Simulation summary

1. cubic intermetallic Cu$_{4}$Al (P2$_{1}$3, #198), aluminum-site cadmium, 1-in-8 replacement: GGA-PBEsol density of electronic states g(E) within roughly 0.4 eV on either side of the Fermi level 0.312 states/eV per atom
2. Sb2STe2 (P2/m): rev-vdW-DF2 compression modulus 29 GPa
3. BaMnF4 (Cmc21): LDA+U (remark: not the ground state) largest atomic spin magnetic moment 4.657 Bohr magnetons; vs expt.: ordered moment 4.8 μB (for Mn, neutron diffraction)
4. α-NiMoO4 (C2/m): HSE06 calculated maximum gap around the Fermi energy 4.181 eV, calculated electronic gap between occupied and empty levels 4.181 eV, largest atomic spin magnetic moment 1.744 Bohr magnetons; vs expt.: band gap 2.2 eV, ordered moment 1.45 μB (for Ni, 1.5 K, neutron powder diffraction)
5. Ca2HfO4 (Pbam), (100) surface, 8.5 Å film: GGA-PBEsol VBM depth below vacuum 5.65 eV
6. tetragonal lanthanum palladium gold antimonide La$_{2}$Pd$_{4}$AuSb$_{3}$ (P-4m2, #115), neutral antimony vacancy (4-fold site), periodic cell with 30 atoms: HSE06 density of electronic states g(E) within roughly 0.4 eV on either side of the Fermi level 0.414 states/eV per atom
7. monoclinic TiSnSe$_{2}$Te$_{2}$ (P2/m, #10), two-dimensional crystal, 2-layer-thick film: r2SCAN+D3(BJ) (remark: doubtful: the k-mesh, or the interpolation on it, may be too coarse) density of electronic states g(E) within roughly 0.2 eV on either side of the Fermi level 0.272 states/eV per atom
8. Au2AsPO8 (C2): PBEsol+D3(BJ) calculated energy gap 1.86 eV